{"formula": "rhombohedral RbRhS2", "sg": "R3m", "xc": "PBEsol", "formation energy per atom [eV atom⁻¹]": -0.81}
{"formula": "Cd2PbO4", "sg": "C2/m", "xc": "MACE-MPA-0+D3(BJ) (machine-learned potential)", "V/N [Å³ per atom]": 14.3}
{"formula": "orthorhombic YInO3", "case": "pressurized to 1.5 GPa", "xc": "PBEsol", "calculated VBM–CBM gap [eV]": 2.83, "expt.": "YInO3 (P63cm) at ambient pressure: band gap 3.8 eV (powder, diffuse reflectance edge)"}
{"formula": "WV3S8", "sg": "P-6m2", "case": "on the lattice of WMo3S8", "xc": "rVV10", "lowest zone-centre optic mode frequency (negative when imaginary) [cm⁻¹]": 14.81}
{"formula": "trigonal Rh3P3I5Cl", "sg": "P31m", "xc": "vdW-DF-cx", "calculated VBM–CBM gap [eV]": 0.00}
{"formula": "tetragonal CaAgCuSi2", "sg": "I-4m2", "case": "pressurized to 4.5 GPa", "xc": "AM05", "V/N [Å³ per atom]": 16.4}
{"formula": "rhombohedral ordered SrSe0.5Te0.5", "sg": "R-3m", "xc": "RPA@r2SCAN", "formation energy per atom [eV atom⁻¹]": -2.17}
{"formula": "Cs2Hg2Br2ICl3", "sg": "Pm", "xc": "PBEsol+D3(BJ)", "remark": "doubtful", "direction-averaged hole mass mh (harmonic mean) [mₑ]": 1.722}
{"formula": "trigonal BaSr2O3", "sg": "P-3m1", "xc": "HSE06", "calculated VBM–CBM gap [eV]": 4.18}
{"formula": "monoclinic MgCdZnO3", "sg": "Cm", "xc": "PBEsol", "V/N [Å³ per atom]": 13.1}
{"formula": "cubic TaCoSi", "sg": "F-43m", "xc": "HSE06", "remark": "doubtful", "direction-averaged hole mass mh (harmonic mean) [mₑ]": 0.660}
{"formula": "tetragonal TiZn2Sb", "sg": "I-4m2", "xc": "OFR2", "V/N [Å³ per atom]": 16.7}
{"formula": "rhombohedral Na4HgSb2", "sg": "R-3m", "xc": "AK13", "effective mass of electrons [mₑ]": 0.43}
{"formula": "tetragonal ordered InAs0.2Sb0.8", "sg": "I-4", "xc": "PBEsol", "formation energy per atom [eV atom⁻¹]": -0.09}
{"formula": "monoclinic Cs3NaAuI2Cl", "sg": "Pm", "xc": "AK13", "calculated VBM–CBM gap [eV]": 5.31}
{"formula": "SrZrO3", "sg": "R-3", "xc": "MACE-MPA-0 (machine-learned potential)", "formation energy per atom [eV atom⁻¹]": -3.36, "expt.": "SrZrO3 (Pnma): formation enthalpy -1767.3 kJ/mol, or -3.6634 eV/atom (298 K)"}